Simulation summary

B1 potassium fluoride | HSE06 | theoretical band gap 8.26 eV [experimental value: band gap 10.9 eV]
Mg$_{2}$Cr$_{3}$TiS$_{8}$ (space group No. 166) | HSE06 | theoretical band gap 1.59 eV
FeRh$_{3}$Al$_{4}$ (space group No. 229) | r2SCAN | theoretical band gap 0.00 eV
CoSn$_{4}$ (space group No. 68) | r2SCAN | theoretical band gap 0.00 eV
zinc-blende GaAs (space group F-43m) | DD-r2SCANH with spin-orbit coupling | theoretical band gap 1.26 eV [experimental value: band gap 1.42 eV (298 K, direct)]
Fe3Si2O8 (space group P21/c) | r2SCAN+U | theoretical band gap 1.36 eV
Rb$_{4}$OBr$_{2}$ (space group No. 139), start: r²SCAN | GW (G0W0@r2SCAN) | theoretical band gap 2.56 eV
Ga2GeSe (space group I-42d) | HSE06 | theoretical band gap 1.20 eV
AgTe2 (space group Pa-3) | HSE06 | theoretical band gap 0.00 eV
Y2Pt2O7 (space group Fd-3m) | HSE06 | theoretical band gap 3.15 eV
Cu$_{2}$MgSnTe$_{4}$ (space group No. 82) | HSE06 | theoretical band gap 0.71 eV
Th$_{2}$C$_{2}$Te (space group No. 15) | r2SCAN | theoretical band gap 0.00 eV
Ag$_{3}$SbTe$_{3}$ (space group No. 148) | r2SCAN+rVV10 | theoretical band gap 0.65 eV
YPtSb (yttrium platinum antimonide) (space group No. 216) | HSE06 | theoretical band gap 0.79 eV [experimental value: band gap 0.16 eV (high-temperature resistivity)]
S$_{2}$N$_{2}$ (disulfur dinitride) (space group No. 14) | HSE06 | theoretical band gap 3.57 eV
SrCu$_{3}$Ru$_{4}$O$_{12}$ (space group No. 204) | r2SCAN | theoretical band gap 0.00 eV